Computed values

Experimentally, unstrained AlN (P63mc) has a volume of 10.43 Å³/atom (diffraction). According to PET-OMAD-S (machine-learned potential), wurtzite AlN [P63mc] (+2% biaxial strain in the (0001) plane) has a volume of 10.8 Å³ per atom.
At the r²SCAN level, GeSi<sub>3</sub> [P3m1, No. 156] (under biaxial strain of -1% in the (0001) plane) shows an energy relative to the unstrained cell of 3.068 meV/atom and a mean in-plane stress, positive in tension of -2.379 GPa.